DFT results

Task: estimate the r2SCAN result for Hg2Zn5S7 (space group R3m).
Answer: atomic volume 21.3 A^3/atom

Q: What does PET-MAD-S 1.6 (machine-learned potential) give for scheelite-type BaWO4 (space group I41/a)?
A: The atomic volume is 16.8 A^3/atom.

Q: What does r2SCAN give for rhombohedral MgLa2CoO6 (space group R-3) (uniaxial strain ε = -0.8% along [0001])?
A: The atomic volume is 11.3 A^3/atom.

Q: What does r2SCAN give for A15-type V3Ge?
A: The atomic volume is 13.3 A^3/atom.
In experiments on it, the volume is 13.55 Å³/atom (diffraction).

Task: estimate the PBEsol result for orthorhombic Zr3SnSi (space group Cmmm).
Answer: atomic volume 20.1 A^3/atom

Q: What does r2SCAN give for tetragonal Ni12AlP3 (space group P4/mmm)?
A: The atomic volume is 10.5 A^3/atom.

Q: What does MACE-MPA-0 (machine-learned potential) give for CsErSe2 (space group R-3m)?
A: The atomic volume is 32.7 A^3/atom.

Task: estimate the r2SCAN+D3(BJ)-ATM result for trigonal Ca3N2 (space group P-3m1).
Answer: atomic volume 16.9 A^3/atom

Task: estimate the vdW-DF2 result for L10 NiFe.
Answer: atomic volume 12.3 A^3/atom
Experimentally, it has a volume of 11.49 Å³/atom (diffraction).

Task: estimate the PET-OMAD-S+D3(BJ) (machine-learned potential) result for TaNb3P8 (space group P1) (+3.6% biaxial strain in the (001) plane).
Answer: atomic volume 15.7 A^3/atom

Q: What does r2SCAN give for NaLi2MoO4 (space group I-42m)?
A: The atomic volume is 11.5 A^3/atom.

Task: estimate the PBEsol+D3(BJ) result for orthorhombic NaCuIn2Se4 (space group Ama2).
Answer: atomic volume 25.3 A^3/atom

Task: estimate the optB88-vdW result for Na2HgSnSSe3 (space group Cm).
Answer: atomic volume 28.0 A^3/atom

Q: What does HSE06 give for monoclinic Sc6ZrSnO2 (space group Cm)?
A: The atomic volume is 18.7 A^3/atom.

Task: estimate the rVV10 result for laitakarite (Bi4Se3) (space group R-3m) (-2% isotropic strain within the (10-10) plane).
Answer: atomic volume 31.2 A^3/atom
In the lab, unstrained Bi4Se3 (R-3m) shows a volume of 30.08 Å³/atom (diffraction).

Task: estimate the HSE06 result for orthorhombic Pt3Ag5 (space group Cmmm).
Answer: atomic volume 16.5 A^3/atom